Compound & Space group & System & Theory & Remark & Result & experiment \\
\hline
Ti$_3$ZrSi$_2$Ge$_2$ & Pm & -0.8% biaxial strain in the (010) plane & r2SCAN & - & lattice constant a 5.103 Å; lattice constant b 3.700 Å; lattice constant c 7.218 Å; density 5.675 g/cm³; mean distance to the nearest neighbour 2.538 Å; shortest distance from Zr to its first shell of neighbours 2.634 Å & - \\
In$_4$Te$_2$SeS & Pm & - & MACE-MPA-0 (machine-learned potential) & - & lowest optical phonon at the zone centre (negative if imaginary) 32.09 cm⁻¹ & - \\
SiGe & R-3m & on the lattice of SiSn & r2SCAN & - & bulk modulus 21 GPa & - \\
chalcopyrite LiGaTe2 & I-42d & - & HSE06 & - & calculated band gap 2.4 eV & band gap 2.31 eV (chalcopyrite) \\
CdS & P6$_3$mc & +2.4% shear strain between [11-20] and [1-100] & PBE & - & mean electron effective mass 0.12 m_e & unstrained CdS (phase not stated): electron mass 0.21 m_e (averaged effective mass) \\
Cd$_2$ZnBaO$_4$ & P4/mmm & - & MACE-MPA-0 (machine-learned potential) & - & formation energy -1.2 eV/atom & - \\
BiSnCuPd & P3m1 & on the lattice of AuCuSnBi & PBEsol & - & density of states within about 0.2 eV of the Fermi level 0.420 states/eV per atom & - \\
cubic WO$_3$ & - & - & PBEsol & - & shear modulus (Hill average) 130.7 GPa; Young's modulus (Hill average) 333.3 GPa; elastic constant C11 649.0 GPa; elastic constant C12 45.76 GPa; elastic constant C44 68.75 GPa & - \\
GaInNi$_2$O$_5$ & P6$_3$/mmc & - & PBE+U & - & formation energy -1.5 eV/atom & - \\
CdCaGeP$_2$ & P6$_3$mc & -1% uniaxial strain along [11-20] & r2SCAN & - & energy relative to the unstrained cell 0.640 meV/atom; uniaxial stress, positive in tension -0.873 GPa & - \\
SrCu2S2 & I4/mmm & - & PBEsol & - & elastic Debye temperature 307.7 K & - \\
GaAuGeSe$_4$ & I$\bar{4}$ & - & LDA & - & mean electron effective mass 0.07 m_e & - \\
Hf2S2SeTe & P3m1 & - & PBE+D3(BJ) & - & volume 24 Å³/atom & - \\
WMnF$_6$ & R$\bar{3}$ & - & PW91 & - & density of states within about 0.2 eV of the Fermi level 0.838 states/eV per atom; spin polarisation near the Fermi level -100 %; largest spin moment on one atom 4.563 μB & - \\
NbO$_2$ & C2/m & - & r2SCAN+rVV10 & - & density of states within about 0.4 eV of the Fermi level 0.267 states/eV per atom & - \\
VZrHfN$_3$ & P3m1 & - & PBEsol & doubtful & density of states within about 0.4 eV of the Fermi level 0.554 states/eV per atom & - \\
MgGeHf$_2$O$_6$ & R3 & - & rev-vdW-DF2 & - & formation energy -3.0 eV/atom & - \\
AuCsSe & Cmcm & - & PBEsol & - & volume 35 Å³/atom & volume 35.34 Å³/atom (diffraction) \\
ZnCl$_2$ & - & 2D form & WC & - & ionization energy 7.7 eV & - \\
CoMnB$_2$ & Pmn2$_1$ & -0.5% uniaxial strain along [100] & PBEsol & - & calculated band gap 0.0 eV & - \\
Mo$_2$SSe$_3$ & - & 2D form, -1.5% uniaxial strain along a shortest lattice vector & Stillinger-Weber (force field) & - & energy relative to the unstrained cell 2.196 meV/atom; uniaxial stress, positive in tension -1.531 N/m & - \\
SnGeSe$_4$ & P$\bar{3}$m1 & +1.5% shear strain between [0001] and [1-100] & RPBE+D3 & - & density of states within about 0.4 eV of the Fermi level 0.248 states/eV per atom & - \\
TiHfO$_4$ & P2$_1$/c & - & LDA & - & density 7.256 g/cm³; mean distance to the nearest neighbour 1.955 Å; lattice constant a 5.547 Å; lattice constant b 4.685 Å; lattice constant c 5.564 Å; β of the conventional cell 113.2 ° & TiHfO4 (Pbcn): density 7.21 g/cm³ \\
ScGa2AlO6 & Cm & - & MACE-MPA-0 (machine-learned potential) & - & volume 11 Å³/atom & - \\